1. SiPCl [P1], +1.6% uniaxial strain along [001], other dimensions held: PBEsol+D3 calculated VBM–CBM gap 0.7 eV
2. WN2 [P-6m2], +2% uniaxial strain along [1-100], other dimensions held: HSE06 calculated VBM–CBM gap 1.6 eV
3. rutile stannic oxide [No. 136], (001) plane strained biaxially by +2%, remaining dimensions unchanged: HSE06@PBE calculated VBM–CBM gap 2.3 eV [measured: SnO2 (P42/mnm): band gap = 3.7 eV (n-type)]
4. Ge₅Sn₃ [No. 156], under biaxial strain of -0.5% in the (0001) plane: PBEsol calculated VBM–CBM gap 0.0 eV
5. Te₈TiW [No. 89]: LDA calculated VBM–CBM gap 0.0 eV
6. C₄GeSi₃ [No. 156], under biaxial strain of -1% in the (0001) plane: HSE06@PBE calculated VBM–CBM gap 2.9 eV
7. Al₄PSb₃ [No. 25], under biaxial strain of +2% in the (001) plane: GW (G₀W₀@PBE) calculated VBM–CBM gap 1.2 eV
8. yttrium niobate [No. 115], pressurized to 3 GPa: HSE06@PBE calculated VBM–CBM gap 3.8 eV [measured: YNbO4 (C2/c) at ambient pressure: band gap = 4.4 eV (transmittance)]
9. zinc-blende tin carbide [No. 216]: HSEsol calculated VBM–CBM gap 1.6 eV
10. tetragonal SrC2 [I4/mmm]: HSE06@PBE calculated VBM–CBM gap 2.9 eV
11. Mo₇N₈W [No. 187], -3% axial strain in the [1-100] direction: PBEsol calculated VBM–CBM gap 0.0 eV
12. gold monobromide [No. 225]: PBE calculated VBM–CBM gap 0.0 eV
13. low cristobalite (silicon dioxide), under uniaxial strain of +2% in the [110] direction, other dimensions fixed: HSE06@PBE calculated VBM–CBM gap 7.4 eV [measured: unstrained SiO2 (quartz, P3121): band gap = 9.0 eV (approximate)]
14. SnZnS2 [P-6m2]: HSE06 calculated VBM–CBM gap 1.9 eV
15. perovskite potassium magnesium trifluoride [No. 221], under uniaxial strain of +3% in the [110] direction, other dimensions fixed: HSE06@PBE calculated VBM–CBM gap 9.3 eV
16. HgS₆Zn₅ [No. 156]: HSE06 calculated VBM–CBM gap 2.2 eV
17. AgBr₂Na [No. 156]: HSE06@PBE calculated VBM–CBM gap 3.0 eV
18. lanthanum titanium trioxide [No. 140]: HSE06 calculated VBM–CBM gap 0.0 eV [measured: LaTiO3 (phase not stated): band gap = 0.2 eV (Mott insulating phase, approximate)]
19. CHf₃N₂ [No. 164], -1% axial strain in the [0001] direction: PBE calculated VBM–CBM gap 0.0 eV
20. 4H-silicon carbide [No. 186], +2% axial strain in the [11-20] direction: RPBE+D3 calculated VBM–CBM gap 2.0 eV [measured: unstrained SiC (4H, P63mc): band gap = 3.3 eV]
21. PtFeNi6 [Cmmm]: PBE calculated VBM–CBM gap 0.0 eV
22. GeSnTe₂ [No. 123], under biaxial strain of +2% in the (001) plane: AM05 calculated VBM–CBM gap 0.0 eV
23. orthorhombic platinum silicide [No. 62], under uniaxial strain of +3% in the [001] direction, other dimensions fixed: PBEsol calculated VBM–CBM gap 0.0 eV [measured: unstrained PtSi (B31, Pnma): band gap = 0 eV (a metal, no gap)]
24. BrCl₃Hf₄N₄, two-dimensional crystal: PBEsol calculated VBM–CBM gap 2.1 eV